{"formula": "manganese chromite", "sg": "I4₁md", "expt.": "MnCr2O4 (Fd-3m): volume = 10.72 Å³/atom (diffraction)", "xc": "DFT-LDA", "volume [Å3/atom]": 9.9}
{"formula": "BaCdPb2", "sg": "Amm2", "xc": "SevenNet-0 (machine-learned potential)", "remark": "doubtful: it relaxed to a cell whose proportions differ from the given one's by over 8%", "volume [Å3/atom]": 37.3}
{"formula": "AlB₃As₄", "sg": "C2/m", "xc": "PBE+D3(BJ)", "volume [Å3/atom]": 15.3}
{"formula": "AlCu", "sg": "P4/nmm", "expt.": "AlCu (C2/m): volume = 14.03 Å³/atom (diffraction)", "xc": "PET-OMat-S (machine-learned potential)", "volume [Å3/atom]": 13.6}
{"formula": "Sr₂RuSnO₆", "sg": "I4/m", "xc": "RPBE", "volume [Å3/atom]": 13.6}
{"formula": "rutile WO2", "sg": "P42/mnm", "case": "-1.2% biaxial strain in the (001) plane", "expt.": "unstrained WO2 (P21/c): volume = 11.09 Å³/atom (diffraction)", "xc": "DFT (PBEsol)", "volume [Å3/atom]": 10.8}
{"formula": "MgZnO2", "sg": "P4/mmm", "case": "+3% uniaxial strain along [110]", "xc": "PET-OMat-S (machine-learned potential)", "volume [Å3/atom]": 10.1}
{"formula": "Ti2NbTa2C5", "sg": "R3m", "case": "at 1.5 GPa", "xc": "DFT (PBEsol)", "volume [Å3/atom]": 10.5}
{"formula": "ordered In₀.₅Ga₀.₅S", "sg": "P4/mmm", "xc": "PET-OMAD-S (machine-learned potential)", "volume [Å3/atom]": 19.9}
{"formula": "CaZn₂P₂", "sg": "P-3m1", "case": "(0001)-plane biaxial strain: +2%", "expt.": "unstrained CaZn2P2 (P-3m1): volume = 19.31 Å³/atom (diffraction)", "xc": "PBEsol+D3(BJ)", "volume [Å3/atom]": 18.3}
{"formula": "ScAl4BN6", "sg": "P3m1", "case": "at 4.5 GPa", "xc": "SevenNet-l3i5 (machine-learned potential)", "volume [Å3/atom]": 10.3}
{"formula": "2H-aluminum phosphide", "case": "(0001)-plane biaxial strain: -1%", "xc": "r2SCAN meta-GGA", "volume [Å3/atom]": 20.2}
{"formula": "WCu", "sg": "P4/mmm", "xc": "DFT (PBEsol)", "volume [Å3/atom]": 13.6}
{"formula": "Sn₂PbSi", "sg": "R3m", "case": "-2% [0001] uniaxial strain", "xc": "DFT (PBEsol)", "volume [Å3/atom]": 32.0}
{"formula": "RuCoSi₂", "sg": "P2₁", "xc": "PET-OMat-S (machine-learned potential)", "volume [Å3/atom]": 12.1}
{"formula": "TaNbP2", "sg": "Cm", "case": "at 6 GPa", "xc": "DFT (PBE)", "volume [Å3/atom]": 15.5}
{"formula": "LaY₃O₆", "sg": "R3", "case": "(0001)-plane biaxial strain: +2.4%", "xc": "PET-OMat-S (machine-learned potential)", "volume [Å3/atom]": 15.8}
{"formula": "Ba₂LiScO₄", "sg": "P4/mmm", "case": "(001)-plane biaxial strain: +1%", "xc": "DFT (PBEsol)", "volume [Å3/atom]": 17.1}
{"formula": "Cd₂Zn₂SeSTe₂", "sg": "P3m1", "xc": "PET-OMAD-S (machine-learned potential)", "volume [Å3/atom]": 27.2}
{"formula": "L11 NiCu", "sg": "R-3m", "case": "-2.4% uniaxial strain along [1-100]", "xc": "EAM (force field)", "volume [Å3/atom]": 11.3}
{"formula": "PdNiGeSi", "sg": "Pm", "xc": "SevenNet-l3i5 (machine-learned potential)", "volume [Å3/atom]": 14.4}
{"formula": "ordered Sn₀.₀₆₂₅Si₀.₄₃₇₅Ge₀.₅", "sg": "P-4m2", "xc": "PET-OMat-S (machine-learned potential)", "volume [Å3/atom]": 22.8}
{"formula": "RbLiTaNbO6", "sg": "R3m", "xc": "MACE-MPA-0 (machine-learned potential)", "volume [Å3/atom]": 13.5}
{"formula": "ZrHf₂TiS₈", "sg": "C222", "xc": "MACE-MPA-0 (machine-learned potential)", "volume [Å3/atom]": 22.7}
{"formula": "zirconium silicate", "sg": "P321", "expt.": "ZrSiO4 (I41/amd): volume = 10.95 Å³/atom (diffraction)", "xc": "rigid-ion Morse (force field)", "volume [Å3/atom]": 21.3}
{"formula": "TiVGe₄", "sg": "F222", "case": "+0.8% [100] uniaxial strain", "xc": "DFT (PBE)", "volume [Å3/atom]": 15.6}
{"formula": "tantalum arsenide", "sg": "I4₁md", "xc": "DFT (PBE)", "volume [Å3/atom]": 17.6}
{"formula": "Ta₄PI", "sg": "P4mm", "xc": "optB88-vdW", "volume [Å3/atom]": 20.3}
{"formula": "ordered CsI₀.₅Br₀.₅", "sg": "P4/mmm", "xc": "DFT (PBE)", "volume [Å3/atom]": 46.6}
{"formula": "Ge₂SiC", "sg": "P3m1", "case": "12 GPa", "xc": "r2SCAN meta-GGA", "volume [Å3/atom]": 16.0}
{"formula": "KYPdO₃", "sg": "Imm2", "xc": "r2SCAN meta-GGA", "volume [Å3/atom]": 13.9}
{"formula": "ordered Ge₀.₅Si₀.₅O₂", "sg": "P2₁", "case": "+0.5% [100] uniaxial strain", "xc": "MACE-MPA-0+D3(BJ) (machine-learned potential)", "volume [Å3/atom]": 15.6}